monoclinic ZnWO4 by r2SCAN+rVV10 → G 60 GPa, Young's modulus E 161 GPa
Ce3 Gd1 Mn1 Rb7 S12 (132) surface in C2, no. 5 by r2SCAN+rVV10 → surface energy γ 0.42 J/m²
β-YbBO3 by DFT (r2SCAN) → atomic volume 11.4 A^3/atom; vs experiment: YbBO3 (P63/mcm): volume 10.53 Å³/atom (diffraction)
Ag1 Cd1 In1 Se3 in Cm, no. 8 by DFT (r2SCAN) → optical dielectric constant calculated with r2SCAN 8.32
Ir2 Re1 Ta1 in Pmm2, no. 25 by DFT (r2SCAN) → bulk modulus K 342 GPa
Mg3 S1 Se2 in P6_3/mmc, no. 194 by DFT (r2SCAN) → magnetization M 0.00 μB per atom
Br3 Sb1 in Pnma, no. 62 by hybrid DFT (HSE06) → calculated direct gap Eg^dir 4.10 eV, calculated band gap including spin-orbit coupling 3.72 eV
Al1 Fe2 Pt3 (100) surface in C2/m, no. 12 by DFT (r2SCAN) → surface energy γ 2.09 J/m²
NaW3Se3 in P63/m by r2SCAN+rVV10 → ρ_calc 9.19 g cm⁻³, energy above the convex hull of competing phases 83 meV atom⁻¹, cohesion energy 5.43 eV/atom
Ti6O in P-31c, interstitial He by DFT (r2SCAN) → binding energy Eb of one inserted He atom -2.85 eV, excess volume of the cell with one added He atom over the pristine cell 5.7 Å^3, net spin moment change of the simulation cell after inserting one helium atom 0.00 μ_B
Ac1 Si2 (11-22) surface in P6/mmm, no. 191 by r2SCAN+rVV10 → E_vac − EF 3.37 eV
Ca1 Li4 Mo3 O12 in I-42d, no. 122 by DFT (r2SCAN) → formation energy per atom -2.38 eV/atom
Cl8 Li1 O4 Sc1 U2 (001) surface in P-1, no. 2 by HSE06, as a correction to r2SCAN+rVV10 → IP (HSE06) 8.71 eV
Mg11 O48 Ru1 W12 in C2, no. 5 by r2SCANh → formation energy per atom -2.56 eV/atom
Ag1 Ba2 O5 P1 in Pbcm, no. 57 by DFT (r2SCAN) → formation energy per atom -2.58 eV/atom
Nb16 O32 Sr5 in C2, no. 5 by DFT (r2SCAN) → atomic volume 14.4 A^3/atom